Calculated properties

- monoclinic Y2ScInN4 in P2/m, No. 10, (001)-plane biaxial strain: -0.8%: GGA-PBEsol lattice constant a 5.698 Å, lattice constant b 3.318 Å, lattice constant c 5.834 Å, density 6.315 g/cm³, mean distance to the nearest neighbour 2.320 Å, shortest distance from N to its first shell of neighbours 2.293 Å
- MoAg in Cmmm, -0.8% biaxial strain in the (001) plane: GGA-PBEsol lattice constant a 3.691 Å, lattice constant b 3.714 Å, lattice constant c 4.540 Å, density 10.88 g/cm³, mean distance to the nearest neighbour 2.618 Å, shortest distance from Ag to its first shell of neighbours 2.618 Å
- Hf4CN in I-4m2: GGA-PBEsol lattice constant a 4.474 Å, lattice constant c 9.386 Å, density 13.08 g/cm³, mean distance to the nearest neighbour 2.218 Å, shortest distance from C to its first shell of neighbours 2.224 Å, longest distance from C to its first shell of neighbours 2.241 Å
- GdLaAg4Sn4 in P4mm, -1% biaxial strain in the (110) plane: GGA-PBEsol lattice constant a 4.465 Å, lattice constant c 11.64 Å, density 8.605 g/cm³, mean distance to the nearest neighbour 2.808 Å, shortest distance from Ag to its first shell of neighbours 2.583 Å, longest distance from Ag to its first shell of neighbours 2.789 Å
- inverse spinel Mg2SnO4 in Imma: GGA-PBE lattice constant a 6.115 Å, lattice constant b 6.290 Å, lattice constant c 8.689 Å, density 4.598 g/cm³, mean distance to the nearest neighbour 2.039 Å, shortest distance from O to its first shell of neighbours 2.012 Å; vs experiment: Mg2SnO4 (Fd-3m): density = 4.74 g/cm³
- orthorhombic Er3Co6Sn5 in Immm, No. 71: GGA-PBE lattice constant a 4.296 Å, lattice constant b 9.627 Å, lattice constant c 12.31 Å
- tetragonal NdPd2Si2 in I4/mmm, No. 139, (001)-plane biaxial strain: +2.4%: GGA-PBEsol lattice constant a 4.236 Å, lattice constant c 9.755 Å, density 7.839 g/cm³, mean distance to the nearest neighbour 2.574 Å, shortest distance from Nd to its first shell of neighbours 3.220 Å, longest distance from Nd to its first shell of neighbours 3.230 Å; vs experiment: unstrained NdPd2Si2 (I4/mmm): a = 4.203, c = 9.891 Å (powder, diffraction)
- tetragonal GaAl4P5 in I-4m2, No. 119: GGA-PBE lattice constant a 3.896 Å, lattice constant c 27.49 Å, density 2.646 g/cm³, mean distance to the nearest neighbour 2.383 Å, shortest distance from Al to its first shell of neighbours 2.380 Å, longest distance from Al to its first shell of neighbours 2.384 Å
- KZnCoF6 in C2/m: PBE+U lattice constant a 12.74 Å, lattice constant b 7.200 Å, lattice constant c 7.444 Å, β of the conventional cell 125.2 °
- L12 Fe3Ga in Pm-3m, no spin: GGA-PBE lattice constant a 3.575 Å, density 8.624 g/cm³, mean distance to the nearest neighbour 2.528 Å; vs experiment: Fe3Ga (Pm-3m): a = 3.679 Å (diffraction)
- tetragonal BaMnPAs in I4/mmm, No. 139: GGA-PBEsol lattice constant a 3.917 Å, lattice constant c 23.09 Å, density 5.589 g/cm³, mean distance to the nearest neighbour 2.687 Å, shortest distance from Ba to its first shell of neighbours 3.309 Å, longest distance from Ba to its first shell of neighbours 3.917 Å
- rhombohedral Ba2CuO2Cl in R-3m, No. 166, (0001)-plane biaxial strain: -1%: GGA-PBEsol lattice constant a 4.190 Å, lattice constant c 28.41 Å, density 4.678 g/cm³, mean distance to the nearest neighbour 2.285 Å, shortest distance from Cl to its first shell of neighbours 3.283 Å, longest distance from Cl to its first shell of neighbours 3.283 Å; vs experiment: unstrained Ba2CuO2Cl (R-3m): a = 4.264, c = 28.57 Å (diffraction)
- MgZnGaAl3O8 in R3m, -0.8% biaxial strain in the (0001) plane: GGA-PBEsol lattice constant a 5.707 Å, lattice constant c 14.32 Å, density 4.543 g/cm³, mean distance to the nearest neighbour 1.923 Å, shortest distance from O to its first shell of neighbours 1.909 Å, longest distance from O to its first shell of neighbours 1.986 Å
- monoclinic HZO in P2_1/m, No. 11, -0.5% axial strain in the [100] direction: GGA-PBEsol lattice constant a 5.128 Å, lattice constant b 3.572 Å, lattice constant c 7.141 Å, density 8.472 g/cm³, mean distance to the nearest neighbour 2.066 Å, shortest distance from Hf to its first shell of neighbours 2.059 Å
- monoclinic YSc6N7 in C2/m, No. 12, (010)-plane biaxial strain: -2%: GGA-PBEsol lattice constant a 13.70 Å, lattice constant b 3.237 Å, lattice constant c 7.697 Å, density 4.795 g/cm³, mean distance to the nearest neighbour 2.192 Å, shortest distance from Y to its first shell of neighbours 2.284 Å
- Mg2Cd2CaZnO6 in Cm: r²SCAN lattice constant a 12.59 Å, lattice constant b 3.426 Å, lattice constant c 8.064 Å, density 4.669 g/cm³, mean distance to the nearest neighbour 2.023 Å, β of the conventional cell 103.8 °